DFT results

RbIO3 (R3m) / DFT-PBE / formation energy from the elements: -0.92 eV/atom
Fe4H (I-42m), transition: Curie / PBE force theorem, mean field / Curie point from molecular-field theory with force-theorem exchange constants: 2084 K
LaMg2FeNi8 (R-3m) / DFT-r2SCAN / total magnetic moment per atom: 0.49 μB per atom
RhNdAs (I41md) / DFT-r2SCAN (remark: 4f moments left out) / total magnetic moment per atom: 0.00 μB per atom
schafarzikite-type CoAs2O4 / r2SCAN+U / maximum atomic magnetic moment μ_max: 2.59 Bohr magnetons / volume magnetization μ_0M: 0.00 T / E(lowest non-FM order) − E(FM): -6 meV per magnetic atom
MoW3TiC5 (R3m) / DFT-r2SCAN / average volume per atom: 10.2 A^3/atom
ZrO2 (P42/nmc) / DFT-r2SCAN (remark: without LO-TO splitting) / ω_max(Γ): 647 cm⁻¹ [observed: highest zone-centre phonon 648 cm⁻¹ (tetragonal, powder, Raman spectroscopy)]
CrMn5O8 (C2/m) / PBEsol+DMFT at 600 K, paramagnetic / largest instantaneous local magnetic moment along one axis from DMFT: 4.83 Bohr magnetons / maximum single-axis long-lived local moment of the paramagnetic phase from DMFT: 4.8 Bohr magnetons / paramagnetic DFT+DMFT gap: 2.2 eV
VMnNaO4 (Cmcm) / r2SCAN+U / formation energy from the elements: -2.27 eV/atom
InBeCuS3 (Cc) / an optimally tuned hybrid (PBE-based) / tuned amount of Fock exchange in the short range: 25.2 % / second central moment of the Wannier function used in the tuning procedure: 4.91 Å²
spinel Sc2CdS4 / HSEsol / calculated min. direct gap: 1.83 eV / density ρ: 3.61 g/cm³ / energy above the convex hull of competing phases: -21 meV/atom [observed: optical gap 2.3 eV (spinel, optical absorption)]
MgCN2 (I-4m2) / r2SCANh / total magnetic moment per atom: 0.00 μB per atom